Experimentally, NbSiAs (P4/nmm) has a volume of 16.04 Å³/atom (diffraction).
Task: estimate the MACE-MPA-0 (machine-learned potential) result for NbSiAs in No. 129.
Answer: cell volume per atom 16.4 A^3/atom